Simulation summary

We ran HSE06 hybrid DFT on NbSe (P63/mmc) and found that its volume is 17 A^3/atom.

When Cu2ZnSiSe4 (No. 31) (at 1.5 GPa) is calculated with DFT (PBEsol), the volume is 20 A^3/atom.

When U3RuRh2Sn3 (P-6) (+1% biaxial strain in the (0001) plane) is calculated with MACE-MPA-0 (machine-learned potential), the volume is 21 A^3/atom.

When ZnTe (No. 181) (at 2 GPa) is calculated with SevenNet-l3i5 (machine-learned potential), the volume is 26 A^3/atom. As measured, ZnTe (F-43m) at ambient pressure has a volume of 28.22 Å³/atom (diffraction).

We ran CHGNet 0.3.0 (machine-learned potential) on EuI2 (No. 62) and found that its volume is 44 A^3/atom. Experiment gives EuI2 (Pnma) a volume of 41.82 Å³/atom (293 K, diffraction).

We ran MACE-MPA-0 (machine-learned potential) on Eu2NiCuAs2 (No. 187) and found that its volume is 21 A^3/atom.

When Zr6CN5 (No. 12) (+2% uniaxial strain along [010]) is calculated with SevenNet-0 (machine-learned potential), the volume is 13 A^3/atom.

We ran SevenNet-0 (machine-learned potential) on LaCdPS (R-3m) and found that its volume is 25 A^3/atom.

We ran PET-OMat-S (machine-learned potential) on MnGe3S2Te2 (R-3m) and found that its volume is 23 A^3/atom.

When beta-CsPbBr3 is calculated with r2SCAN meta-GGA, the volume is 41 A^3/atom. As measured, CsPbBr3 (Pnma) has a volume of 39.66 Å³/atom (293 K, diffraction).

We ran PET-OMat-S (machine-learned potential) on ZrNb3FeN5 (No. 44) and found that its volume is 11 A^3/atom.

We ran DFT (PBEsol) on SrSnS2 (No. 38) and found that its volume is 24 A^3/atom.

We ran PET-OMat-S (machine-learned potential) on Rh7Zn (No. 225) and found that its volume is 14 A^3/atom.

We ran PET-OMat-S+D3(BJ) (machine-learned potential) on C6H8Al2O4 (No. 2) (at 3 GPa) and found that its volume is 9 A^3/atom.

We ran r2SCAN meta-GGA on Fe5Pt4Ni (No. 47) (+1.2% biaxial strain in the (001) plane) and found that its volume is 14 A^3/atom.

We ran r2SCAN meta-GGA on ordered PbSn0.5Si0.5Sb2 (No. 82) (at 4.5 GPa) and found that its volume is 26 A^3/atom.

When Fe2CoB2 (Immm) (at 15 GPa) is calculated with DFT (PBEsol), the volume is 8 A^3/atom.

We ran r2SCAN meta-GGA on Au5NiAs (P4/mmm) and found that its volume is 18 A^3/atom.

We ran r2SCAN meta-GGA on Hf4CrC2Te (P-6m2) (remark: doubtful) and found that its volume is 17 A^3/atom.

When Au3Cu2 (R-3m) is calculated with SevenNet-l3i5 (machine-learned potential), the volume is 16 A^3/atom.

We ran r2SCAN meta-GGA on Hg2ZnTe3 (No. 139) and found that its volume is 27 A^3/atom.

We ran DFT (PBEsol) on Cu3AsS4 (No. 121) (at 4.5 GPa) and found that its volume is 17 A^3/atom. In the lab, Cu3AsS4 (Pmn21) at ambient pressure shows a volume of 18.46 Å³/atom (diffraction).

We ran r2SCAN meta-GGA on L12 TiCo3 (-1.5% uniaxial strain along [111]) (remark: doubtful) and found that its volume is 11 A^3/atom. Experiment gives unstrained TiCo3 (Pm-3m) a volume of 11.80 Å³/atom (diffraction).

We ran r2SCAN meta-GGA on Y6Ru4ZnCd (P4/mmm) (at 2 GPa) and found that its volume is 21 A^3/atom.